Simulation summary

1. TaZr3CN3 in Pmm2: MS1 formation energy -1.39 eV per atom
2. MoIr5 in Cmmm, #65: PBEsol (remark: without LO-TO splitting) top zone-centre optical mode 230 1/cm
3. WC in P21/m: LDA (VWN) N(E) within ~0.4 eV of EF 0.415 states/eV per atom
4. SnVS3Se in P3m1, #156: SCAN+rVV10 cell volume per atom 20.7 Å³ per atom
5. NiTe2 in Pnnm, #58: BEEF-vdW N(E) within ~0.2 eV of EF 0.593 states/eV per atom
6. Mg3BN3 in P4/mmm, #123, +1.5% biaxial strain in the (001) plane: TPSS cell volume per atom 11.1 Å³ per atom [measured: unstrained Mg3BN3 (P63/mmc): volume = 12.46 Å³/atom (diffraction)]
7. GaAl2N3 in P4/nmm, #129, -1.2% biaxial strain in the (110) plane: DD-RSH-CAM theoretical smallest valence-to-conduction band gap at the same k-point 4.428 eV [measured: GaAl2N3 (alloy, P63mc): band gap = 4.87 eV (film, optical transmittance and reflectance)]
8. BaBiSbO6 in P312, #149, on the lattice of BaBiAsO6: PBEsol lowest zone-center optical phonon frequency (negative if imaginary) 100.3 1/cm, ε∞ (isotropic average) 3.896, zero-frequency electronic refractive index (directional average) 1.974, extraordinary minus ordinary refractive index -0.191
9. ordered CuIn0.5Al0.5Te2 in I-4, #82: PBEsol elastic stiffness constant C13 44.45 GPa, elastic stiffness constant C33 72.77 GPa, elastic stiffness constant C44 31.12 GPa, Poisson's ratio νH in the Hill approximation 0.314, longitudinal wave velocity of the polycrystalline aggregate 3.845 km s⁻¹, polycrystalline transverse sound velocity 2.001 km s⁻¹
10. ordered Si0.5Ge0.25Sn0.25 in P3m1, #156, -2% biaxial strain in the (10-10) plane: SCAN+rVV10 N(E) within ~0.2 eV of EF 0.100 states/eV per atom
11. Sc3Ni6ZnIn2 in Immm: PBEsol+DMFT max. long-lived d moment (PM state) 0.093 μB, largest unscreened (instantaneous) d-shell local moment 0.989 μB, quasiparticle mass enhancement 1.275
12. Zr2MoAu in Fm-3m, +3% biaxial strain in the (001) plane: HSE06 theoretical bandgap energy 0.00 eV
13. CdZnTe2 in R3m, +4.5% shear strain between [1-100] and [0001]: PBEsol strain energy 3.031 meV atom⁻¹, τ 0.686 GPa
14. Ca2Ag2SeTeF2 in P4mm, #99: HSE06 theoretical density 5.670 g/cm^3, nearest-neighbor distance averaged over all atoms 2.599 Å, cell length a 4.097 Å, unit-cell parameter c 9.430 Å, ⟨dNN⟩ (Ca site, 4-fold coordination) 2.394 Å
15. SrPdAl3 in I4mm, #107, +2.25% shear strain between [001] and [110]: vdW-DF3-opt1 N(E) within ~0.2 eV of EF 0.459 states/eV per atom, strain energy 1.252 meV atom⁻¹, τ 0.880 GPa
16. YSeO in Cmce: r²SCAN+D3(BJ) formation energy -2.84 eV per atom
17. MoPt2 in Immm, #71, +1.6% biaxial strain in the (100) plane, other dimensions held: HSE06 lowest zone-center optical phonon frequency (negative if imaginary) 104.0 1/cm
18. Na2AgAs in Cmcm, #63, on the lattice of Na2AgSb: r²SCAN nearest-neighbor distance averaged over all atoms 2.856 Å, ⟨dNN⟩ (As site, 2-fold coordination) 2.578 Å
19. WAl3 in Pm-3m, on the lattice of TiAl3: r²SCAN nearest-neighbor distance averaged over all atoms 2.797 Å, ⟨dNN⟩ (W site, 12-fold coordination) 2.797 Å
20. MgCd3S4 in P-43m, -0.8% biaxial strain in the (001) plane: HSE06 (remark: without LO-TO splitting) top zone-centre optical mode 332 1/cm
21. rhombohedral perovskite LaCuO3, +2.4% uniaxial strain along [11-20]: PBEsol theoretical bandgap energy 0.00 eV
22. MgScB4 in Pmmm, #47, 1 + 1 superlattice: r²SCAN theoretical density 3.183 g/cm^3, nearest-neighbor distance averaged over all atoms 2.018 Å, cell length a 3.117 Å, lattice parameter b 3.523 Å, unit-cell parameter c 5.345 Å, average distance d_avg from Mg to the 12 nearest atoms 2.505 Å
23. PtAu in Pmma: LDA N(E) within ~0.2 eV of EF 0.808 states/eV per atom, average vF 4.353 10⁵ m/s
24. HfSi2GeO8 in Cmm2, #35: PBEsol bulk modulus B0 248 GPa